Simulation summary

Calculations on KLaZr2O6 (I-42m, tetragonal) (1.5 GPa) with PBEsol+D3(BJ) yield a mean atomic volume of 13 Å³/atom. Calculations on cubic Ag2O (Pn-3m, cubic) with DFT-r2SCAN yield a mean atomic volume of 18 Å³/atom. Experiment gives Ag2O (Pn-3m) a volume of 17.50 Å³/atom (diffraction). Calculations on HfTaSe4 (P2/m, monoclinic) with PBE+D3(BJ) yield a density of 8.350 g/cm3, a nearest-neighbor distance averaged over all atoms of 2.613 angstrom, an a-axis lattice constant of 6.090 angstrom, a b lattice parameter of 3.562 angstrom, a c-axis lattice parameter of 6.192 angstrom and a conventional-cell β of 90.10 degrees. With DFT-PBE, we obtain for TiWSe5 (Pmn2_1, orthorhombic) (2.5 GPa) a mean atomic volume of 29 Å³/atom. Calculations on Al6As2PSb3 (P31m, trigonal) with DFT-HSE06 yield a calculated lowest direct band-gap energy E_dir of 0.896 eV. With DFT-PBE, we obtain for ZrNb2MoN4 (Cm, monoclinic) a mean atomic volume of 11 Å³/atom. With PET-OMAD-S (machine-learned potential), we obtain for Cs2Cd2Cl3Br3 (P-6m2) (+2% biaxial strain in the (10-10) plane) a strain energy of 2.309 meV/atom and a mean biaxial stress (tension positive) of 0.550 GPa. Calculations on HfCrSb2 (P-3m1, trigonal) with DFT (LDA) yield a magnetic moment per atom of 0.0 μ_B/atom. With DFT-PBEsol, we obtain for PbZn3S4 (R3m) a mh* (harmonic average over directions) of 0.603 m0. With DFT-PBEsol, we obtain for VO2 (I4/mmm, tetragonal) (remark: doubtful: it includes the strain energy of another functional's geometry) a ΔHf of -2.4 eV per atom. Experimentally, VO2 (P21/c) has a formation enthalpy of -2.474 eV/atom (298 K). Calculations on hexagonal Cr2N (+0.75% isotropic strain within the (0001) plane) with DFT (LDA) yield a DOS within ~0.2 eV of EF of 1.003 states/eV per atom. With PET-OMAD-S (machine-learned potential), we obtain for Zn2AgBiO4 (Pmc2_1, orthorhombic) (+1.5% isotropic strain within the (001) plane) a mean atomic volume of 14 Å³/atom. With TPSS, we obtain for HfTiW2Mo2 (Imm2, orthorhombic) (+1% isotropic strain within the (001) plane) a DOS within ~0.2 eV of EF of 0.488 states/eV per atom. Calculations on Mo2Pt3 (P-3m1, trigonal) (lattice parameters set to Mo2Ru3 values) with DFT-PBEsol yield a DOS within ~0.2 eV of EF of 1.315 states/eV per atom. With r2SCAN+rVV10, we obtain for a 2D form of GeBi2Se2Te2 (remark: doubtful) a valence band maximum below the vacuum level of 6.2 eV. With DFT (LDA), we obtain for InGa3P3As (Cm, monoclinic) a mean atomic volume of 22 Å³/atom.